First-principles data

crystal	space group	system	functional	result	experiment
C6H22Br4N2Sn	#2	-	r2SCAN+D3(BJ)	lattice constant a 6.769 Å; lattice constant b 7.522 Å; lattice constant c 8.354 Å; density 2.341 g/cm³; mean distance to the nearest neighbour 1.248 Å; shortest distance from N to its first shell of neighbours 1.034 Å	-
intermetallic ScPd2Ni	#123	spins ferromagnetic	GGA-PBEsol	lattice constant a 3.905 Å; lattice constant c 3.764 Å; density 9.154 g/cm³; mean distance to the nearest neighbour 2.712 Å	-
BeCdHgSe3	P3m1	-0.5% biaxial strain in the (0001) plane	HSE	lattice constant a 4.089 Å; lattice constant c 10.30 Å; density 6.222 g/cm³; mean distance to the nearest neighbour 2.438 Å; shortest distance from Se to its first shell of neighbours 2.184 Å; longest distance from Se to its first shell of neighbours 2.633 Å	-
CaZrSiGeO7	P1	-1.6% biaxial strain in the (001) plane	HSE	lattice constant a 4.711 Å; lattice constant b 5.505 Å; lattice constant c 5.653 Å; density 4.077 g/cm³; mean distance to the nearest neighbour 1.760 Å; shortest distance from Ca to its first shell of neighbours 2.275 Å	-
BaAg2Ge2	I4/mmm	-	r²SCAN	lattice constant a 4.627 Å; lattice constant c 10.72 Å; density 7.211 g/cm³; mean distance to the nearest neighbour 2.792 Å; shortest distance from Ge to its first shell of neighbours 2.510 Å; longest distance from Ge to its first shell of neighbours 2.717 Å	a = 4.58, c = 10.69 Å (diffraction)
A-type yttrium oxide	#164	-1% uniaxial strain along [11-20]	HSE	lattice constant a 3.657 Å; lattice constant c 5.848 Å; density 5.587 g/cm³; mean distance to the nearest neighbour 2.257 Å; shortest distance from O to its first shell of neighbours 2.188 Å; longest distance from O to its first shell of neighbours 2.608 Å	unstrained Y2O3 (bcc, Ia-3): density = 5.03 g/cm³
CsNaZnS2 (cesium sodium zinc sulfide)	#15	-1.5% uniaxial strain along [100]	HSE	lattice constant a 7.734 Å; lattice constant b 12.32 Å; lattice constant c 6.415 Å; density 3.561 g/cm³; mean distance to the nearest neighbour 2.673 Å; shortest distance from S to its first shell of neighbours 2.367 Å	-
pyrochlore indium germanate	-	+0.75% biaxial strain in the (111) plane	HSE	lattice constant a 9.747 Å; density 6.987 g/cm³; mean distance to the nearest neighbour 1.941 Å; shortest distance from Ge to its first shell of neighbours 1.867 Å; longest distance from Ge to its first shell of neighbours 1.896 Å; strain normal to the (111) plane -0.816 %	-
EuCl3 (europium(III) chloride)	#176	-	GGA-PBEsol	lattice constant a 7.368 Å; lattice constant c 4.111 Å; density 4.438 g/cm³; mean distance to the nearest neighbour 2.832 Å	a = 7.37, c = 4.13 Å (hexagonal), density = 4.5 g/cm³ (hexagonal, 298 K)
Eu2LuTaO6 (europium lutetium tantalum oxide)	#225	-	PBE+U	lattice constant a 8.307 Å	-
intermetallic MnRuZnGa	#216	spins parallel	GGA-PBEsol	lattice constant a 5.947 Å; density 9.193 g/cm³; mean distance to the nearest neighbour 2.575 Å	-
CaZnO2 (calcium zinc oxide)	#59	+2.4% biaxial strain in the (001) plane	GGA-PBEsol	lattice constant a 3.249 Å; lattice constant b 4.762 Å; lattice constant c 6.190 Å; density 4.767 g/cm³; mean distance to the nearest neighbour 2.183 Å; shortest distance from Zn to its first shell of neighbours 2.115 Å	-